Calculated properties

Task: estimate the PBEsol result for zinc-blende GaAs (F-43m, #216) ((001) in-plane biaxial strain of -1%).
Answer: calculated VBM–CBM gap 0.46 eV
When unstrained GaAs (F-43m) is measured, the band gap is 1.42 eV (300 K, bulk).

Q: What does LDA give for antifluorite Na2Te (pressure: 4.5 GPa)?
A: The calculated VBM–CBM gap is 2.65 eV.

Q: What does PBE give for rock-salt PbSe (pressure: 2 GPa)?
A: The calculated VBM–CBM gap is 0.31 eV.
Measurements on PbSe (halite, Fm-3m) at ambient pressure find a band gap of 0.27 eV.

Q: What does GW (G₀W₀@PBEsol) give for zinc-blende ZnS (F-43m) (at 7.5 GPa)?
A: The calculated VBM–CBM gap is 3.74 eV.
Experimentally, ZnS (β, F-43m) at ambient pressure has a band gap of 3.6 eV (0 K).

Task: estimate the HSE06@PBE result for cubic Rb2S (+2.25% uniaxial deformation along [001]).
Answer: calculated VBM–CBM gap 2.88 eV

Task: estimate the HSE06 result for rutile SnO2 (P42/mnm).
Answer: calculated VBM–CBM gap 2.63 eV
In experiments on it, the band gap is 3.8 eV (rutile, powder, UV-vis-NIR diffuse reflectance).

Q: What does PBE give for rock-salt LiCl?
A: The calculated VBM–CBM gap is 6.27 eV.
As measured, it has a band gap of 9.4 eV (NaCl structure).

Task: estimate the rSCAN result for hexagonal diamond Si (pressure: 8 GPa).
Answer: calculated VBM–CBM gap 0.38 eV
When Si (4-layer polytype, P63/mmc) at ambient pressure is measured, the band gap is 1.2 eV (optical transmission).